Calculated properties

- Zr6NiTe2 (P-62m): r²SCAN volumetric mass density 7.48 g/cm3, ΔE vs. competing phases -52 meV per atom, cohesive energy 5.47 eV atom⁻¹, electronic DOS g(EF) 0.50 per eV per atom
- Os2HfSn (Fm-3m): r²SCAN average volume per atom 16.7 Å^3/atom
- Nb2IrB2 (Cmmm): GGA-PBE volumetric mass density 10.99 g/cm3, cohesive energy 7.46 eV atom⁻¹, electronic DOS g(EF) 0.47 per eV per atom
- Li6YSb3 (Immm): HSE computed minimum vertical gap between the valence and conduction bands 0.69 eV
- Cs2CuAuSe6 (C2), gap: HSE06, wavelength: 589, thickness: 500: r2SCAN+rVV10 computed Kane energy parameter of the lowest vertical band-to-band transition 0.29 eV
- CsFeF3 (P-1): r2SCAN+U volumetric mass density 4.87 g/cm3, ΔE vs. competing phases -15 meV per atom
- fluorite-type SrBr2: r2SCAN+rVV10 rigidity modulus 12 GPa, Young's modulus 32 GPa
- FeTiSiO5 (C2/c): r²SCAN computed minimum vertical gap between the valence and conduction bands 1.09 eV
- Ba2LuWO6 (I4/mmm): r2SCAN+U volumetric mass density 8.31 g/cm3
- Y3VBe2B12 (Pbam): r²SCAN bulk modulus 189 GPa
- beta-V2O5 (P21/m): r2SCAN+U average volume per atom 11.6 Å^3/atom [expt.: V2O5 (Pmmn): volume 12.80 Å³/atom (292 K, diffraction)]
- BaAg2SnSe4 (I-42m): r²SCAN enthalpy of formation -0.86 eV atom⁻¹